Simulation summary

B3 AlP (external pressure of 6 GPa) was studied in PBEsol+D3, where its mean electron effective mass equals 0.30 m_e. ScAl2N3 (P3m1) was studied in GGA-PBE, where its mean electron effective mass equals 1.09 m_e. Within GGA-PBEsol, K₄HF₃ (Pm3̄m, #221) is found to have a mean electron effective mass of 0.93 m_e. LiCuGa2Te4 (I-4) was studied in GGA-PBEsol (remark: doubtful), where its mean electron effective mass equals 0.10 m_e. zinc-blende ZnS was studied in DFT-LDA, where its mean electron effective mass equals 0.16 m_e. In experiments on it, the electron mass is 0.34 m_e (cubic). ceria (CeO₂) (-2% strain applied along the [111] axis) was studied in GGA-PBEsol (remark: doubtful), where its mean electron effective mass equals 3.19 m_e. Within PW91, alpha-B (R3̄m, #166) (remark: doubtful) is found to have a mean electron effective mass of 0.81 m_e. Measurements on B (β-rhombohedral, R-3m) find an electron mass of 4.5 m_e. w-BN (sheared by +0.75% between the [112̄0] and [0001] axes) was studied in SCAN, where its mean electron effective mass equals 0.41 m_e. Within r2SCAN meta-GGA, K3AuO (Pm-3m) (-1% biaxial strain in the (001) plane) (remark: doubtful) is found to have a mean electron effective mass of 0.38 m_e. Bi₂O₂Se (I4/mmm, #139) (under biaxial strain of +0.75% in the (001) plane) was studied in GGA-PBEsol, where its mean electron effective mass equals 0.15 m_e. Experimentally, unstrained Bi2O2Se (I4/mmm) has an electron mass of 0.37 m_e (along c). InGaB₂N₄ (I4̄, #82) was studied in PW91, where its mean electron effective mass equals 0.45 m_e. Au₂S (Pn3̄m, #224) (external pressure of 4 GPa) was studied in rSCAN, where its mean electron effective mass equals 0.19 m_e. Within DFT-LDA, vacancy-ordered double perovskite Cs₂SnCl₆ (under biaxial strain of -1% in the (001) plane) is found to have a mean electron effective mass of 0.54 m_e. Within GGA-PBEsol, AlBNP (P3m1, #156) is found to have a mean electron effective mass of 0.42 m_e. Within MS2, rock-salt SrSe (+1.5% strain applied along the [001] axis) (remark: doubtful) is found to have a mean electron effective mass of 0.40 m_e. Within LDA (VWN), rock-salt SrTe (under biaxial strain of +0.8% in the (001) plane) (remark: doubtful) is found to have a mean electron effective mass of 0.34 m_e. InB₃N₄ (P4̄3m, #215) ((001) biaxial strain, ε∥ = +1.5%, ε⊥ = 0) was studied in r2SCAN meta-GGA, where its mean electron effective mass equals 0.83 m_e. InB₂N₂P (P3m1, #156) was studied in r2SCAN meta-GGA, where its mean electron effective mass equals 0.23 m_e. Within GGA-PBEsol, ScInN₂ (R3m, #160) (external pressure of 2.5 GPa) is found to have a mean electron effective mass of 0.20 m_e. Na3As-type Li₃P (under biaxial strain of -1% in the (112̄0) plane) was studied in r2SCAN meta-GGA, where its mean electron effective mass equals 0.31 m_e. Within DFT-LDA, zinc-blende InP (F4̄3m, #216) is found to have a mean electron effective mass of 0.05 m_e. Experiment gives it an electron mass of 0.08 m_e (300 K). Within DFT-LDA, FeAs₂ (Pnnm, #58) (remark: doubtful: the gap is so narrow that the bands may be inverted) is found to have a mean electron effective mass of 1.46 m_e. Within GGA-PBEsol, Cd₄Te₃S (Cm, #8) is found to have a mean electron effective mass of 0.06 m_e. Within GGA-PBEsol, 3C-SiC (F-43m) (-2% uniaxial strain along [110]) is found to have a mean electron effective mass of 0.29 m_e. When unstrained SiC (zincblende, F-43m) is measured, the electron mass is 0.31 m_e. Within PBEsol+D3, rock-salt CaSe (Fm3̄m, #225) (external pressure of 2 GPa) is found to have a mean electron effective mass of 0.34 m_e. rhombohedral GeTe (under biaxial strain of -2% in the (0001) plane) was studied in GGA-PBE, where its mean electron effective mass equals 0.44 m_e. ScIn2AlN4 (Cmmm) was studied in GGA-PBEsol, where its mean electron effective mass equals 0.16 m_e. delafossite AgInO₂ (R3̄m, #166) (under biaxial strain of +0.5% in the (0001) plane) was studied in GGA-PBEsol (remark: doubtful: the gap is so narrow that the bands may be inverted), where its mean electron effective mass equals 0.31 m_e. Within optB88-vdW, NaInS₂ (R3̄m, #166) (remark: doubtful) is found to have a mean electron effective mass of 0.41 m_e. Within PBE+D3(BJ)+SOC, NaCl-type BaS (under biaxial strain of -0.5% in the (001) plane) (remark: doubtful) is found to have a mean electron effective mass of 0.43 m_e. Within r2SCAN meta-GGA, hexagonal La₂O₂S (under biaxial strain of +4.5% in the (0001) plane) is found to have a mean electron effective mass of 1.00 m_e. NaMgAs (P4/nmm, #129) (under biaxial strain of -2% in the (001) plane) was studied in TASK (remark: doubtful), where its mean electron effective mass equals 0.36 m_e.